Pd2InF8 (space group C2/m) by r2SCAN+rVV10 → formation energy -1.9 eV/atom
MgB (space group R-3m) by DFT (r2SCAN) → density of states within about 0.2 eV of the Fermi level 0.214 states/eV per atom, mean Fermi velocity 7.357 10⁵ m/s, shear modulus (Hill average) 65.22 GPa, Young's modulus (Hill average) 159.5 GPa, elastic constant C11 292.5 GPa, elastic constant C12 30.95 GPa
Si<sub>2</sub>CGe (space group P-4m2), pressurized to 10 GPa by r2SCAN+D3(BJ)-ATM → density of states within about 0.2 eV of the Fermi level 0.162 states/eV per atom, mean Fermi velocity 5.021 10⁵ m/s
YV<sub>2</sub>Ge<sub>2</sub> (space group I4/mmm) by DFT (r2SCAN) → phonon-limited resistivity at 300 K 26 μΩ cm
ScTi<sub>2</sub>N<sub>3</sub> (space group Immm) by hybrid DFT (HSE06) (remark: doubtful: it includes the strain energy of another functional's geometry) → formation energy -1.9 eV/atom
Zr<sub>3</sub>TiN (space group Pm-3m) by SevenNet-l3i5 (machine-learned potential) → shear modulus (Hill average) 35.34 GPa, Young's modulus (Hill average) 97.29 GPa, elastic constant C11 204.6 GPa, elastic constant C12 94.47 GPa, elastic constant C44 26.07 GPa, Poisson's ratio (Hill average) 0.376
Pt<sub>7</sub>Cu (space group Fm-3m) by OFR2 → volume 15 Å³/atom; vs experiment: volume = 14.77 Å³/atom (diffraction)
Pt<sub>4</sub>S<sub>3</sub>Se<sub>5</sub> (space group P3m1), +3% isotropic strain within the (0001) plane by rVV10 → volume 21 Å³/atom